Computed values

Formula  Symmetry  Case  Functional  Remark  Result  experimental value
beta-NaS  P63/mmc  -  PBE+D3(BJ)  -  calculated band gap 1.23 eV  -
CoCd  P-6m2  -  DFT-PBE  doubtful: it includes the strain energy of another functional's geometry  energy of formation 0.49 eV per atom  -
InGaO3  C2/m  -  hybrid DFT (HSE06)  -  calculated band gap 3.10 eV  band gap 3.3 eV (β-Ga2O3 type, approximate)
rocksalt CrN  -  -  DFT (LDA)  not the ground state  volume 8.0 Å³ per atom  volume 8.92 Å³/atom (diffraction)
α-cristobalite SiO2  P41212  +3.6% biaxial strain in the (001) plane  DFT-PBEsol  -  energy relative to the unstrained cell 4.653 meV/atom; mean in-plane stress, positive in tension 1.729 GPa  -
Co3PdB2  Fmm2  spins ferromagnetic  DFT-PBEsol  -  lattice constant a 4.329 Å; lattice constant b 7.199 Å; lattice constant c 7.123 Å; density 9.121 g/cm³; mean distance to the nearest neighbour 2.147 Å  -
VNbO4  Cmmm  -  DFT-PBE  doubtful: it includes the strain energy of another functional's geometry  energy relative to the P21/c structure 16.75 meV/atom  -
LaBi2RuO6  R3  -  DFT-PBE  -  energy of formation -1.54 eV per atom  -
PbTiO3  R3m  -  DFT-PBE  without LO-TO splitting  top optical phonon 571 cm⁻¹  PbTiO3 (tetragonal perovskite, P4mm): highest zone-centre phonon 626.8 cm⁻¹ (ceramic, 300 K, unpolarised Raman)
HfTaCSi  R3m  -  DFT (LDA)  -  density of states within about 0.2 eV of the Fermi level 0.569 states/eV per atom; mean Fermi velocity 4.481 10⁵ m/s  -
BaSr2MgGe2O8  P-3m1  -3% biaxial strain in the (0001) plane  PBE+D3(BJ)  -  mean electron mass 0.39 electron masses  -
cubic Ag2O  Pn-3m  -  DFT-PBE  -  lattice constant a 4.810 Å; density 6.914 g/cm³; mean distance to the nearest neighbour 2.083 Å; shortest distance from O to its first shell of neighbours 2.083 Å; longest distance from O to its first shell of neighbours 2.083 Å  a = 4.745 Å (15 K, X-ray powder diffraction), density 7.2 g/cm³ (cubic, 298 K)
NiO  P42/mmc  -2% uniaxial strain along [100]  SevenNet-l3i5 (machine-learned potential)  -  volume 11.1 Å³ per atom  unstrained NiO (Fm-3m): volume 9.11 Å³/atom (diffraction)
LiNi5F12  Cmmm  -  DFT (r2SCAN)  -  net moment 0.61 μB per atom  -
SiSe2  P-3m1  -  PET-OMat-S (machine-learned potential)  doubtful: it includes the strain energy of another functional's geometry  energy of formation -0.29 eV per atom  SiSe2 (phase not stated): formation enthalpy -177.6 kJ/mol (single crystal, 298.15 K, fluorine combustion calorimetry)
SnGe7Si4  Cm  -1.5% biaxial strain in the (010) plane  DFT-PBE  -  energy relative to the unstrained cell 5.350 meV/atom; mean in-plane stress, positive in tension -2.419 GPa  -